First-principles data

At the r2SCAN+U level, Li$_2$Fe$_4$O$_7$ (No. 1) shows a net magnetization of 0.00 μB per atom.
At the r2SCAN meta-GGA level, YMnFeO$_4$ (No. 12) shows a crystallographic density D$_x$ of 4.93 g/cm³, a decomposition energy (negative if stable) of 29 meV per atom and an E$_{coh}$ of 5.89 eV per atom.
According to r2SCAN+rVV10, RbBiZrS$_4$ (No. 26) has a net magnetization of 0.00 μB per atom.
According to r2SCAN+rVV10, Mn$_3$OsO$_6$ (No. 146) has a ΔH$_f$ of -1.76 eV per atom.
At the r2SCAN meta-GGA level, KFeS$_2$ (No. 15) shows a largest local moment of 3.24 μB, a saturation magnetisation μ_0M_s of 0.00 T and an energy of the lowest non-ferromagnetic order relative to the ferromagnetic state of -563 meV per magnetic atom. Experiment gives it an ordered moment of 2.43 μB (powder, for Fe, neutron diffraction).
At the r2SCAN+U level, Ca3FeRhO6 (R-3c) shows a ΔH$_f$ of -2.45 eV per atom.
At the r2SCAN meta-GGA level, Li$_2$SiF$_6$ (No. 162) shows a shear elastic modulus of 49 GPa and a tensile modulus of 120 GPa.
According to HSE06 hybrid DFT, Tl2Ca(CO3)2 (P-6m2) has a calculated minimum direct energy gap of 3.62 eV.
According to r2SCAN meta-GGA, CaTi$_2$O$_5$ (No. 2) has a ΔH$_f$ of -3.40 eV per atom.
At the r2SCAN meta-GGA level, Li$_2$HfO$_3$ (No. 15) shows a calculated minimum direct energy gap of 5.03 eV.
According to r2SCAN+rVV10, TeO3 (Cmcm) has a calculated energy band gap of 1.72 eV. When TeO3 (VF3-type rhombohedral (phase I, beta-TeO3), R-3c) is measured, the band gap is 3.25 eV (powder).
According to the RPA on formation and cohesion (on PBEsol's orbitals), SnTe$_2$S$_6$ (No. 148) has a cohesive energy in the random-phase approximation of 2.72 eV per atom.
At the r2SCAN meta-GGA level, LaGd2Au2In (P-3m1) shows a shear elastic modulus of 21 GPa and a tensile modulus of 58 GPa.
According to r2SCAN meta-GGA, W$_2$TcBe$_3$ (No. 194) has a crystallographic density D$_x$ of 11.58 g/cm³, a decomposition energy (negative if stable) of 228 meV per atom, an E$_{coh}$ of 5.66 eV per atom and a DOS at E$_F$ of 0.42 per eV per atom.
At the r2SCAN meta-GGA level, Zr$_2$BiSb$_3$ (No. 11) shows a crystallographic density D$_x$ of 8.42 g/cm³, a decomposition energy (negative if stable) of 35 meV per atom, an E$_{coh}$ of 4.11 eV per atom and a DOS at E$_F$ of 0.21 per eV per atom.
According to r2SCAN+U, CsCr$_2$F$_5$ (No. 12) has a ΔH$_f$ of -2.80 eV per atom.
According to r2SCAN meta-GGA, Cr$_2$S (No. 225) has a largest local moment of 3.50 μB, a saturation magnetisation μ_0M_s of 0.00 T, an absolute value of the spin polarization at E$_F$ of 0.0 % and an energy of the lowest non-ferromagnetic order relative to the ferromagnetic state of -349 meV per magnetic atom.
According to r2SCAN meta-GGA, Li2YCuAs2 (P3m1) has a ΔH$_f$ of -1.00 eV per atom.
According to HSE06 hybrid DFT, YZn$_3$N$_3$ (No. 194) has a cell volume per atom of 12.3 Å³ per atom.
At the r2SCAN+rVV10 level, CuSbF6 (R-3) shows a ΔH$_f$ of -2.20 eV per atom.
According to HSE06 hybrid DFT, RbZrF$_5$ (No. 123) has a cell volume per atom of 20.7 Å³ per atom.
At the r2SCAN+U level, Rb$_2$Sn$_2$O$_3$ (No. 166) shows a crystallographic density D$_x$ of 4.65 g/cm³ and a decomposition energy (negative if stable) of -65 meV per atom.
At the DFT (PBE) level, LuNiB$_4$ (No. 65) shows a crystallographic density D$_x$ of 8.25 g/cm³, an E$_{coh}$ of 6.20 eV per atom and a DOS at E$_F$ of 0.34 per eV per atom.
At the HSE06 hybrid DFT level, Rb$_3$NbTe$_4$ (No. 217) shows a calculated minimum direct energy gap of 1.74 eV.